First-principles data

Crystal	Space group	Case	Theory	Remark	Result	experiment
CaTi<sub>2</sub>Cu<sub>3</sub>	P4/mmm, #123	-	DFT (LDA)	-	average DOS within approximately ±0.2 eV of the Fermi level 1.239 states/eV per atom; electron spin polarization in an energy window around E<sub>F</sub> 6.17 %; highest spin magnetic moment among all atomic sites 0.272 μ_B	-
Mn<sub>2</sub>InSbO<sub>6</sub>	R3, #146	-	DFT-r2SCAN	not the ground state	highest spin magnetic moment among all atomic sites 4.338 μ_B	Mn2InSbO6 (alloy, R3): ordered moment = 3.2 μB (for Mn, 2 K, neutron powder diffraction)
In<sub>4</sub>SiGeS<sub>2</sub>Te<sub>4</sub>	Amm2, #38	-	WC	doubtful: it includes the strain energy of another functional's geometry	E<sub>form</sub> -0.23 eV per atom	-
β-Al<sub>2</sub>TiO<sub>5</sub>	Cmcm, #63	[010] axis strained uniaxially by +1.2%	DFT-r2SCAN	-	energy relative to the unstrained structure 1.313 meV atom⁻¹; uniaxial stress (tension positive) 3.453 GPa	-
LaScSe<sub>2</sub>	R3m, #160	-	DFT-HSE06	-	frequency of the lowest Γ-point optical mode (negative values denote imaginary frequencies) 121.7 cm-1	-
Sr<sub>3</sub>Ga<sub>2</sub>Se<sub>6</sub>	I4/mmm, #139	-	DFT-HSE06	without LO-TO splitting	highest-frequency Γ mode without LO–TO splitting 292 cm-1	-
Ga4AlPAs4	R3m	-	optB86b-vdW	-	computed smallest direct gap 0.686 eV	-
GaAl<sub>4</sub>As<sub>3</sub>P<sub>2</sub>	R3m, #160	-	DFT-PBEsol	without LO-TO splitting	highest-frequency Γ mode without LO–TO splitting 446 cm-1	-
LiKAl2S4	I-4	-	vdW-DF-cx	-	E<sub>form</sub> -1.44 eV per atom	-
Cu<sub>4</sub>Hg<sub>2</sub>SiGeS<sub>8</sub>	Pm, #6	[100] axis strained uniaxially by +0.5%	CAM-B3LYP	-	computed E<sub>gap</sub> 4.28 eV	-
WAl	P4/nmm	on the lattice of WSi	DFT-HSE06	-	computed E<sub>gap</sub> 0.00 eV	-
Fr<sub>2</sub>RbH<sub>3</sub>	I4/mmm, #139	biaxially strained by -2% in the (100) plane	HSEsol+SOC	-	computed E<sub>gap</sub> 2.81 eV	-